Simulation summary

formula; space group; case; functional; remark; result; lab value
TiGe; P213; on the lattice of CrGe; PBEsol+SOC; -; density of states within about 0.2 eV of the Fermi energy 0.762 states/eV per atom; -
TaCu3S3Se; R3m; cell parameters taken from Cu3VS3Se; revPBE0; -; calculated direct band gap 4.001 eV; -
TiBaF6; R-3m; uniaxially strained by +1.2% along [11-20]; DFT (PBEsol); -; static dielectric constant ε_0 13.3; -
GaIn3B2As6; P3m1; -; DFT (PBEsol); -; frequency of the lowest Γ-point optical mode (negative values denote imaginary frequencies) 28.87 cm-1; -
TiSn3S6Se2; R-3m; -; HSE06 hybrid DFT; -; calculated bandgap 1.03 eV; -
K2PdF6; P-3m1; -; DFT (PBEsol); without LO-TO splitting; highest phonon wavenumber at q = 0 (without LO–TO splitting) 584 cm-1; -
Al3InSbAs3; P3m1; (10-10) biaxial strain, ε = -1.5%; HSE06 hybrid DFT; -; cell volume per atom 25.3 Å^3/atom; -
Ru3Ta5; P4/mmm; -; r2SCAN meta-GGA; -; "cell length a 3.170 Å; c lattice constant 12.97 Å; ρ_calc 15.39 g/cm3; ⟨d_NN⟩ 2.745 Å"; -
Au2K6Se3S; R3; -; HSE06 hybrid DFT; doubtful: it includes the strain energy of another functional's geometry; energy relative to the composition-weighted average of K3AuSe2 and K3AuS2 in their R-3c forms 1.356 meV per atom; -
Pb2ZnMgAs4; I-4; uniaxially strained by +2.4% along [100]; vdW-DF3-opt1; -; calculated bandgap 0.00 eV; -
MgBa2S2Cl2; I4/mmm; -; r2SCAN meta-GGA; without LO-TO splitting; highest phonon wavenumber at q = 0 (without LO–TO splitting) 373 cm-1; -
Ag6SbAsO8; P23; -; mBEEF; -; ΔH_f -0.76 eV per atom; -
hollandite TiO2; I4/m; -; DD-r²SCANH; -; calculated direct band gap 4.806 eV; TiO2 (anatase, I41/amd): smallest direct gap 3.5 eV
CuV3Hf2; R-3m; -; revTPSS; -; density of states within about 0.2 eV of the Fermi energy 1.101 states/eV per atom; -
PtRb2Se2; Immm; (100) biaxial strain, ε = +2.4%; SOGGA; -; frequency of the lowest Γ-point optical mode (negative values denote imaginary frequencies) 48.76 cm-1; -
Ga3Co4Ge; P4/mmm; uniaxially strained by +0.5% along [110]; DFT (PBEsol); -; cell volume per atom 11.6 Å^3/atom; -
Ga2TeS; P-3m1; +2.25% shear strain between [1-100] and [0001]; r²SCAN+D3(BJ); -; frequency of the lowest Γ-point optical mode (negative values denote imaginary frequencies) 18.92 cm-1; -
hcp Ru; P63/mmc; -; GFN1-xTB (tight binding); -; cell volume per atom 14.1 Å^3/atom; volume 13.55 Å³/atom (diffraction)
AlTa2C MAX phase; P63/mmc; -; r²SCAN+SOC; -; cell volume per atom 14.2 Å^3/atom; -
FeV3Ti2; R-3m; -; DFT (PBEsol); -; "elastic constant C33 273.9 GPa; elastic constant C44 71.79 GPa; Hill-averaged Poisson ratio 0.345; polycrystalline longitudinal sound velocity 6.637 km s⁻¹; shear sound speed (polycrystalline) 3.226 km s⁻¹; θ_D from elastic constants 451.1 K"; -
Si2CSn; Fmm2; (010) biaxial strain, ε = +1.5%; r2SCAN meta-GGA; -; "cell length a 3.733 Å; length of lattice vector b 8.883 Å; c lattice constant 9.205 Å; ρ_calc 4.067 g/cm3; ⟨d_NN⟩ 2.005 Å; minimum first-shell distance around Sn 2.251 Å"; -
Cd3Hg3Se2Te4; Cm; -1.2% uniaxial strain along [010]; r2SCAN meta-GGA; -; "cell length a 16.87 Å; length of lattice vector b 4.493 Å; c lattice constant 10.86 Å; ρ_calc 6.730 g/cm3; ⟨d_NN⟩ 2.737 Å; minimum first-shell distance around Se 2.663 Å"; -
PdMnO2; R-3m; -; r2SCAN meta-GGA; -; cell volume per atom 11.5 Å^3/atom; -
MgBa2B2S6; C2/m; -; r²SCAN+D3(BJ); -; electron band mass 0.71 mₑ; -
BiCd2Ag3O6; C2/m; (010) biaxial strain, ε = -1%; mBEEF; -; "density of states within about 0.4 eV of the Fermi energy 0.198 states/eV per atom; energy difference ΔE with respect to the unstrained lattice 2.227 meV per atom; average in-plane normal stress (+ tensile, − compressive) -2.026 GPa"; -
InGa5P3Bi3; P3m1; -; PET-OMat-S (machine-learned potential); -; "elastic constant C44 19.53 GPa; Hill-averaged Poisson ratio 0.321; polycrystalline longitudinal sound velocity 3.399 km s⁻¹; shear sound speed (polycrystalline) 1.744 km s⁻¹; θ_D from elastic constants 192.1 K"; -
Y2InCu3O6; C2/m; at 12 GPa; DFT (PBEsol); -; cell volume per atom 13.5 Å^3/atom; -
Tl2SeSO5; P1; cell parameters taken from Cs2SeSO5; HSE06 hybrid DFT; -; frequency of the lowest Γ-point optical mode (negative values denote imaginary frequencies) 21.91 cm-1; -
Ga3In2P3As2; R3m; -; DFT (PBEsol); doubtful: the gap is so narrow that the bands may be crossed or inverted; calculated direct band gap 0.132 eV; -
Sb2Se3; P-3m1; -; r²SCAN+D3(BJ); without LO-TO splitting; highest phonon wavenumber at q = 0 (without LO–TO splitting) 212 cm-1; Sb2Se3 (Pnma): highest zone-centre phonon 213 cm⁻¹ (at 300 K, by Raman spectroscopy, on a single crystal)
ZnHgS2; Pmn21; -; PET-OMAD-S (machine-learned potential); -; "frequency of the lowest Γ-point optical mode (negative values denote imaginary frequencies) 26.16 cm-1; mean phonon thermal conductivity κ_ph at a temperature of 300 K 1.934 W/mK; isotopically pure lattice thermal conductivity κ_pure at 300 K, averaged over x, y and z 1.963 W/mK"; -
3R-WS2; R3m; -; DD-r²SCANH; -; calculated bandgap 1.53 eV; optical gap 2.07 eV (3R)